First-principles data

Crystal  Space group  System  expt.  Method  Remark  Result
Co₂VTaSi₂  Pmc2₁, No. 26  -  -  r2SCAN  -  formation energy -0.6 eV per atom
Sn3GeO4  R3  (10-11) surface  -  r²SCAN+rVV10  may be polar  surface formation energy 0.6 J/m²
Nb₂Li₃N₄  R-3m, No. 166  -  -  r2SCAN  -  computed band gap 0.0 eV
Nb₂Ti₃CN₄  R-3m, No. 166  -  -  r2SCAN  -  magnetic moment per atom 0.0 Bohr magnetons per atom
Ca₇C₃N₆F₈  C2/m, No. 12  -  -  DD-RSH-CAM  -  computed band gap 7.0 eV
Cd₃Sb₂O₈  C2/c, No. 15  -  -  r2SCAN  -  formation energy -1.4 eV per atom
Co₂LuSi₂  I4/mmm, No. 139  -  -  phonons alone in PBEsol, at 300 K  -  electron mean free path λ (300 K) 10.9 nm
Zn2Sn2SbAs3  C2  -  -  r²SCAN+rVV10  -  G 33 GPa; Young's modulus E 84 GPa
pyrite PtP₂  -  temperature: 600, bands: hse06, carriers: electrons, doping: 21  -  strained cells' stresses (r²SCAN)  -  longitudinal modulus CL as entered in AMSET 369 GPa
Pt₃ZnO₄  P-43n, No. 218  -  -  r2SCAN  -  formation energy -0.6 eV per atom
BiAsO₃  Cc, No. 9  -  -  DD-RSH-CAM with spin-orbit coupling  -  computed smallest vertical gap relative to the band gap Eg, both from DD-RSH-CAM 0.03 eV
NiS  F-43m, No. 216  -  NiS (hexagonal NiAs-type, low-temperature phase, P63/mmc): band gap 0.15 eV (single crystal, optical reflectivity)  HSE06  -  computed band gap 0.0 eV